Computed values

We ran vdW-DF-cx on LiVCoAl (F-43m) (-2.4% biaxial strain in the (001) plane) and found that its energy relative to the unstrained cell is 11.95 meV/atom and its mean in-plane stress, positive in tension is -6.815 GPa. When MoCuNi2 (I-4m2) is calculated with MACE-MPA-0 (machine-learned potential), the lowest optical phonon at the zone centre (negative if imaginary) is 147.8 cm⁻¹. We ran PBEsol on Ga4Al3PAs6 (R3m) and found that its formation energy is -0.4 eV per atom. When Ni5AuSn6 (R-3) (-1.5% equibiaxial strain in (0001)) is calculated with PBEsol+DMFT, the theoretical band gap is 0.0 eV. We ran PET-OMat-S+D3(BJ) (machine-learned potential) on full-Heusler Ba2AuSb (+4.5% (001) biaxial strain, out-of-plane dimension fixed) and found that its energy relative to the unstrained cell is 32.78 meV/atom and its mean in-plane stress, positive in tension is 3.121 GPa. We ran MACE-MPA-0 (machine-learned potential) on ScAgPdIn (I-4m2) (on the lattice of ScIrPdIn) (remark: without LO-TO splitting) and found that its highest zone-center phonon frequency is 228 cm⁻¹. When La2Co2NiPtAs4 (C222) is calculated with r²SCAN, the density of states within about 0.4 eV of the Fermi level is 0.486 states/eV per atom, the spin polarisation near the Fermi level is -12.74 % and the largest spin moment on one atom is 1.529 μB. We ran HSE06 on zirconium dialuminide (P6/mmm) (-4.5% [1-100] uniaxial strain) (remark: without LO-TO splitting) and found that its highest zone-center phonon frequency is 457 cm⁻¹. Experiment gives GeS2 (I-42d) a volume of 22.88 Å³/atom (diffraction). We ran PBEsol on germanium disulphide (I4_1/amd) and found that its volume is 21 Å³ per atom. We ran r2SCAN+D3(BJ)-ATM on Fr2K2OCl2 (I4/mmm) and found that its hole mass (harmonic mean over directions) is 1.731 m_e. We ran r²SCAN on Ti6ZnSn (Pm-3) and found that its formation energy is -0.2 eV per atom. We ran PBEsol+DMFT on TiZr2Al (I4/mmm) (lattice fixed to that of ScZr2Al) and found that its largest lasting moment of a d shell in the paramagnet is 0.286 μB, its largest instantaneous moment of a d shell is 1.662 μB and its mass enhancement of the quasiparticles is 1.101. When HfZrTi2S8 (P3m1) (-2% [11-20] uniaxial strain) is calculated with r2SCAN+D3(BJ), the theoretical band gap is 0.4 eV. When Ca2LaSi6 (P6/mmm) is calculated with r²SCAN (remark: doubtful), the density of states within about 0.2 eV of the Fermi level is 0.582 states/eV per atom. We ran r²SCAN on Mo5GeSi4 (P4/mmm) and found that its formation energy is 0.0 eV per atom. When Zn2Hg4Se5Te (P3m1) (+1% equibiaxial strain in (10-10)) is calculated with r²SCAN, the lowest optical phonon at the zone centre (negative if imaginary) is 17.00 cm⁻¹.